{"compound": "MoSiC2", "space_group": "#156", "method": "LDA", "mean Fermi velocity [10⁵ m/s]": 3.767}
{"compound": "CsCl-type CaPd", "space_group": "Pm-3m", "method": "PBE", "remark": "doubtful", "mean Fermi velocity [10⁵ m/s]": 4.828}
{"compound": "manganese telluride", "space_group": "#194", "system": "(11-20) biaxial strain, ε = +1%", "method": "PBE+rVV10L", "mean Fermi velocity [10⁵ m/s]": 3.453, "largest spin moment on one atom [μB]": 3.747, "lab value": "MnTe (P63/mmc): ordered moment 4.62 μB (for Mn, at 2 K, by neutron diffraction, on a single crystal)"}
{"compound": "L11 PtCu", "method": "PBEsol", "mean Fermi velocity [10⁵ m/s]": 7.489, "energy relative to the Amm2 structure [meV/atom]": -233.5}